Computed values

formula; space group; experimental value; method; result
face-centered cubic Pb; -; a = 4.95 Å (polycrystal, 298 K, X-ray powder diffraction); r²SCAN+D4; lattice parameter a 4.973 Å
K2Ca(CO3)2; R-3m; a = 5.387, c = 18.16 Å (diffraction); MS2; "lattice parameter a 5.379 Å; cell length c 18.162 Å"
orthorhombic BH4Li; -; -; HSEsol; "lattice parameter a 7.150 Å; b 4.305 Å; cell length c 6.484 Å"
Cr2O12S3; R-3; a = 8.132, c = 21.943 Å (hexagonal); vdW-DF2; "lattice parameter a 8.279 Å; cell length c 22.458 Å"
cubic Laves phase LaAl2; Fd-3m; a = 8.18 Å (C15 (Cu2Mg type), diffraction); revPBE; lattice parameter a 8.196 Å
fluorite-type CoSi2; -; a = 5.36 Å (fluorite, 298 K); BEEF-vdW; lattice parameter a 5.361 Å
B3Ba5FO9; Pnma; a = 7.608, b = 14.83, c = 10.287 Å (293 K, diffraction, on the paper's own axes); MS2; "lattice parameter a 7.636 Å; b 14.813 Å; cell length c 10.270 Å"
alpha-B4Na2O7; P-1; -; PBE+D3; "lattice parameter a 6.552 Å; b 8.619 Å; cell length c 10.498 Å; interaxial angle alpha 93.20 °; lattice angle β 94.79 °; angle between the a and b axes 90.65 °"
CoF3Rb; Pm-3m; a = 4.141 Å; r²SCAN+D4; lattice parameter a 4.103 Å
YbTe; Fm-3m; a = 6.361 Å (NaCl type, 298 K); DFT (PBEsol); lattice parameter a 6.149 Å
Na3Li(SO4)2·6H2O; R3c; a = 8.44, c = 30.19 Å; SCAN; "lattice parameter a 8.323 Å; cell length c 29.843 Å"
cubic Laves phase GdPt2; -; a = 7.577 Å (C15 Cu2Mg type); RPBE; lattice parameter a 7.782 Å
Na2O11Ta4; R-3c; a = 6.208, c = 36.659 Å (hexagonal); DFT-LDA; "lattice parameter a 6.142 Å; cell length c 36.503 Å"
Na2O3S; P-3; a = 5.44, c = 6.13 Å (G3_2); optB86b-vdW; "lattice parameter a 5.479 Å; cell length c 6.074 Å"
AgAsSe2; R-3m; a = 3.915, c = 20.376 Å (diffraction); BLYP; "lattice parameter a 4.020 Å; cell length c 20.300 Å"
Cu3KS2; C2/m; a = 14.773, b = 3.946, c = 8.182 Å (single crystal, X-ray diffraction, on the paper's own axes); r²SCAN+D3; "lattice parameter a 14.402 Å; b 3.835 Å; cell length c 8.122 Å; lattice angle β 113.03 °"
NdPt2; Fd-3m; a = 7.694 Å (diffraction); rev-vdW-DF2; lattice parameter a 7.755 Å
Ca2AlNbO6; P21/c; a = 5.374, b = 5.414 Å (X-ray powder diffraction, on the paper's own axes); r²SCAN+rVV10; "lattice parameter a 5.347 Å; b 5.412 Å; cell length c 9.275 Å; lattice angle β 125.08 °"
orthorhombic PdS2; -; a = 5.46, b = 5.541, c = 7.531 Å (diffraction, on the paper's own axes); HSE06 hybrid DFT; "lattice parameter a 5.436 Å; b 5.528 Å; cell length c 8.822 Å"
Br2Mg; P-3m1; a = 3.81, c = 6.26 Å (CdI2 type); vdW-DF-cx; "lattice parameter a 3.838 Å; cell length c 6.321 Å"
α-MoNa2O4; -; a = 9.108 Å (spinel, 298 K); BLYP; lattice parameter a 9.289 Å
monoclinic O4WZn; -; a = 4.689 Å (single crystal, 293 K, single-crystal X-ray diffraction, on the paper's own axes); MS2; "lattice parameter a 4.667 Å; b 5.718 Å; cell length c 4.897 Å; lattice angle β 90.77 °"
FeB-type PtY; -; -; revPBE; "lattice parameter a 7.131 Å; b 4.545 Å; cell length c 5.619 Å"
C15b Ni5Zr; -; a = 6.71 Å (powder X-ray diffraction); PBE+D3; lattice parameter a 6.631 Å
AlO8Te2V; P21/c; a = 7.935 Å (298 K, X-ray diffraction, on the paper's own axes); r²SCAN+rVV10; "lattice parameter a 7.846 Å; b 4.800 Å; cell length c 17.574 Å; lattice angle β 113.23 °"
melilite-type CdGe2OS6Sr2; -; a = 9.608 Å (single crystal, 296 K, single-crystal X-ray diffraction); PBE+D3; "lattice parameter a 9.617 Å; cell length c 6.180 Å"
Sb2O5; C2/c; a = 12.65, b = 4.78, c = 5.42 Å (powder, X-ray diffraction, on the paper's own axes); r²SCAN0; "lattice parameter a 12.586 Å; b 4.751 Å; cell length c 5.402 Å; lattice angle β 103.82 °"
Sn3Y5; P63/mcm; a = 8.902, c = 6.536 Å (hexagonal, hP16); revPBE+D3; "lattice parameter a 8.866 Å; cell length c 6.447 Å"
K2CuNbS4; Fddd; a = 5.585, b = 13.132, c = 23.126 Å (diffraction, on the paper's own axes); DFT (PBEsol); "lattice parameter a 5.491 Å; b 12.991 Å; cell length c 22.871 Å"
Te3Tl2; Cc; -; MS2; "lattice parameter a 11.839 Å; b 6.681 Å; cell length c 10.157 Å; lattice angle β 121.97 °"
α-CV2; -; a = 4.567, b = 5.744, c = 5.026 Å (diffraction, on the paper's own axes); MS2; "lattice parameter a 4.502 Å; b 5.735 Å; cell length c 4.988 Å"
InNaSe2; R-3m; a = 3.972, c = 20.89 Å (CsCl2I type); HSE06 hybrid DFT; "lattice parameter a 3.990 Å; cell length c 21.006 Å"